Simulation summary

Hf$_2$Pb$_4$Sb$_2$O$_{13}$ [Imm2, #44]; DFT-PBEsol; atomic volume 14.3 Å³/atom
Al$_2$InAs$_3$ [Imm2, #44]; PET-OMat-S (machine-learned potential); atomic volume 25.3 Å³/atom
BaSi$_2$ [Fddd, #70]; DFT-PBEsol; atomic volume 24.9 Å³/atom [observed: BaSi2 (P-3m1): volume = 25.20 Å³/atom (diffraction)]
Ge-I; DFT-PBEsol; atomic volume 22.8 Å³/atom [observed: volume = 22.64 Å³/atom (298 K, diffraction)]
Al$_3$SbAs$_2$ [Cm, #8]; DFT-PBE; atomic volume 25.6 Å³/atom
Be$_2$Na$_2$RbCsF$_8$ [P3, #143]; PBEsol+D3(BJ); atomic volume 16.5 Å³/atom
rock-salt LaSb [Fm-3m]; DFT-PBEsol; atomic volume 33.6 Å³/atom [observed: volume = 33.93 Å³/atom (diffraction)]
IrGe [Pnma]; DFT-PBEsol; atomic volume 15.5 Å³/atom [observed: volume = 15.37 Å³/atom (diffraction)]